Computed values

As measured, ScLaO3 (Pnma) has a band gap of 6.0 eV (onset of optical conductivity). According to evGW0@r2SCAN, ScLaO3 [P2_1/m] has a calculated smallest direct gap of 5.603 eV.